At the LDA level, GaAl2B3P6 (space group P3m1) (remark: doubtful: the gap is so narrow that the bands may be inverted) shows a mean electron mass of 0.40 electron masses.
According to SevenNet-0 (machine-learned potential), Sr2ZrRuO6 (space group P4/mbm) has a volume of 13.5 Å³ per atom.
At the GW (G₀W₀@PBEsol) level, alpha-quartz GeO2 (space group P3221) (+3% biaxial strain in the (0001) plane) shows a calculated smallest direct gap of 6.039 eV. In the lab, unstrained GeO2 (hexagonal, quartz type, P3121) shows a band gap of 6.6 eV.
According to PBEsol, Cu2ZnTiS4 (space group I-42m) (remark: doubtful) has a hole mass (harmonic mean over directions) of 2.996 m_e.
At the RPBE level, rocksalt hafnium mononitride shows a density of states within about 0.2 eV of the Fermi level of 0.318 states/eV per atom and a mean Fermi velocity of 10.48 10⁵ m/s.
According to PBE, CuZr (space group Pm-3m) (+2% biaxial strain in the (111) plane) has a density of states within about 0.2 eV of the Fermi level of 1.441 states/eV per atom, a mean Fermi velocity of 2.815 10⁵ m/s, an energy relative to the unstrained cell of 7.666 meV/atom and a mean in-plane stress, positive in tension of 3.450 GPa.
According to r2SCAN, PdPtGeSi (space group Pm) (-3.6% uniaxial strain along [001], other dimensions held) has a density of states within about 0.4 eV of the Fermi level of 0.246 states/eV per atom, an energy relative to the unstrained cell of 17.72 meV/atom and a uniaxial stress, positive in tension of -10.35 GPa.
At the LDA level, InFePBr (space group P4mm) (fixed InScPBr cell) shows a density of states within about 0.2 eV of the Fermi level of 1.174 states/eV per atom, a mean Fermi velocity of 1.784 10⁵ m/s, a spin polarisation near the Fermi level of -24.21 % and a largest spin moment on one atom of 3.040 μB.
According to MEAM (force field), Fe2CoMn (space group R-3m) (remark: without LO-TO splitting) has a top optical phonon of 287 cm⁻¹.
According to PBE, Cu2NbBiO6 (space group R-3) has a density of states within about 0.2 eV of the Fermi level of 0.646 states/eV per atom, a spin polarisation near the Fermi level of -87.83 % and a largest spin moment on one atom of 0.524 μB.
According to LDA, HfCrAlC (space group P63mc) (remark: doubtful: it includes the strain energy of another functional's geometry) has an energy of formation of -0.39 eV per atom.
At the PBE+D3(BJ) level, InSb3Se2Te4 (space group Pm) (fixed BiSb3Se2Te4 cell) shows a mean distance to the nearest neighbour of 2.931 Å and a mean distance from the In site to its 6 nearest neighbours of 2.949 Å.
According to PBEsol, SnCdSeTe (space group Pmm2) has a volume of 27.7 Å³ per atom.
According to r2SCAN, Ag2CuIn (space group P3m1) (at 4 GPa) has a lattice constant a of 2.940 Å, a lattice constant c of 27.31 Å, a density of 9.603 g/cm³, a mean distance to the nearest neighbour of 2.754 Å, a shortest distance from In to its first shell of neighbours of 2.724 Å and a longest distance from In to its first shell of neighbours of 3.035 Å.
At the SevenNet-l3i5+D3(BJ) (machine-learned potential) level, KNaTa2O6 (space group P4/mmm) shows a bulk modulus of 194 GPa.
According to revPBE, alpha-titanium has a density of states at the Fermi level of 0.996 states/eV per atom and an energy relative to the P6/mmm structure of 1.49 meV/atom.
At the LDA level, TaAl (space group R-3m) shows a volume of 16.5 Å³ per atom.
At the LDA level, a sheet of GeSb2S4 (remark: doubtful: the gap is so narrow that the bands may be crossed or inverted) shows a calculated smallest direct gap of 0.367 eV.
At the WC level, a sheet of VSe2 shows a density of states within about 0.2 eV of the Fermi level of 0.841 states/eV per atom.
At the PBEsol level, Pb2SnSe2Te (space group I4/mmm) (remark: doubtful: it includes the strain energy of another functional's geometry) shows an energy of formation of -0.44 eV per atom.
At the PBE level, hcp rhenium (space group P63/mmc) (at 10 GPa) shows a volume of 14.6 Å³ per atom. In the lab, Re (P63/mmc) at ambient pressure shows a volume of 14.71 Å³/atom (diffraction).
At the MACE-MPA-0 (machine-learned potential) level, SbBN2 (space group R3m) shows an elastic constant C11 of 296.4 GPa, an elastic constant C12 of 187.0 GPa, an elastic constant C13 of 41.59 GPa, an elastic constant C33 of 439.6 GPa and an elastic constant C44 of -10.40 GPa.
At the LDA level, Ba6PtSnO2 (space group P4/mmm) shows an energy of formation of -1.41 eV per atom.
At the PBE0@PBE level, TaCl2I2 (space group Immm) (+2.25% shear strain between [010] and [100]) shows a calculated band gap of 2.62 eV.
According to HSE06@PBE, LiBS2 (lithium metathioborate) (space group I-42d) has a calculated band gap of 3.40 eV.
At the MACE-MPA-0 (machine-learned potential) level, GeTaCSn (space group Pmm2) (remark: doubtful: it relaxed to a cell whose proportions differ from the given one's by over 8%) shows a shear modulus (Hill average) of 7.33 GPa, a Young's modulus (Hill average) of 21.26 GPa, a Poisson's ratio (Hill average) of 0.450, a longitudinal speed of sound in a polycrystal of 3.160 km/s, a transverse speed of sound in a polycrystal of 0.955 km/s and an elastic Debye temperature of 119.7 K.
According to HSE06@PBE, MgZnO2 (space group P3m1) has a calculated smallest direct gap of 3.088 eV. Experiment gives MgZnO2 (alloy, P63mc) a band gap of 4.5 eV (film).
According to PBE, CaB2PtO6 (space group R-3) (+1.5% biaxial strain in the (10-10) plane, other dimensions held) (remark: doubtful) has a mean electron mass of 2.95 electron masses.
At the WC level, Zn2SSe (space group Cm) (remark: doubtful: it includes the strain energy of another functional's geometry) shows an energy of formation of -0.76 eV per atom.
According to PBEsol, NbV2In (space group Ama2) ((001) biaxial strain, ε = -1.5%) has a density of states within about 0.2 eV of the Fermi level of 1.182 states/eV per atom.
At the PET-OMat-S+D3(BJ) (machine-learned potential) level, an atomically thin sheet of WTe2 (tungsten telluride) shows a lowest optical phonon at the zone centre (negative if imaginary) of 121.0 cm⁻¹.
At the PBEsol level, Ba2SrTi3O9 (space group Amm2) (-1.5% equibiaxial strain in (001), other strain components zero) shows a mean distance to the nearest neighbour of 2.069 Å, a shortest distance from O to its first shell of neighbours of 1.884 Å and a longest distance from O to its first shell of neighbours of 2.070 Å.